DFT results

When B-site Co in CuBC4N4 (No. 215) (1 in every 4 substituted) is calculated with PBEsol, the mean distance from the doped site to its 4 nearest neighbours is 1.813 Å and the change in volume per atom is 2.673 %.

When a neutral Rh-on-Al antisite in Mg2Rh2Al (No. 127) (40-site supercell) is calculated with r²SCAN+rVV10, the density of states within about 0.4 eV of the Fermi level is 0.312 states/eV per atom.

We ran HSE06 on a neutral Nb self-interstitial in Nb10Si7 (No. 162) (supercell of 34 atoms, under niobium-rich conditions) (remark: doubtful: it includes the strain energy of another functional's geometry) and found that its formation energy is 2.98 eV.

We ran r2SCAN on Cu4Tl3InTe8 (No. 5) (remark: doubtful: it includes the strain energy of another functional's geometry) and found that its formation energy is -0.22 eV/atom.

We ran HSE12s on Sb-site Ga in tetradymite-type Sb2SeTe2 (No. 166) (1 in every 14 substituted) and found that its computed widest gap near the Fermi level is 0.639 eV and its computed gap between filled and empty levels is 0.639 eV. As measured, undoped Sb2SeTe2 (R-3m) has a band gap of 0.34 eV (296 K, optical transmission).

We ran PBEsol on the (100) facet of BaCoO3 (No. 63) (11.4 Å thick layer) and found that its computed band gap is 0.00 eV.

We ran PBEsol on Rh-site Ag (site 1 of 5) in FeIr3Rh12 (No. 123) (Ag doping level: 8.33%) and found that its density of states within about 0.4 eV of the Fermi level is 1.214 states/eV per atom, its spin polarisation near the Fermi level is -1.70 %, its net spin moment of the cell is 3.747 μB and its largest spin moment on one atom is 3.082 μB.

When N substituting for S (site 6 of 7) in Ta3WS7Se (Cm) (1 in 21) is calculated with PET-OMAD-S (machine-learned potential) (remark: doubtful: it includes the strain energy of another functional's geometry), the substitution energy is 1.27 eV.

We ran HSE06 on Al-site Pb in elpasolite-type Rb2NaAlF6 (1 in every 4 substituted) and found that its computed widest gap near the Fermi level is 4.354 eV, its computed gap between filled and empty levels is 1.500 eV, its net spin moment of the cell is 1 μB and its largest spin moment on one atom is 0.391 μB.

When Mg2Ir3Zn3 (No. 38) is calculated with SCAN+rVV10 (remark: doubtful: it includes the strain energy of another functional's geometry), the formation energy is -0.29 eV/atom.

When As-site Bi (next to 6 Zr) in ordered Hf0.25Zr0.75Sb0.5As0.5 (No. 156) (1 in every 8 substituted) is calculated with HSE06, the substitution energy is 2.54 eV.

We ran BEEF-vdW on Ir-site Au in RuIr2Si2 (No. 164) (1 in every 12 substituted) (remark: doubtful: it includes the strain energy of another functional's geometry) and found that its substitution energy is 0.96 eV.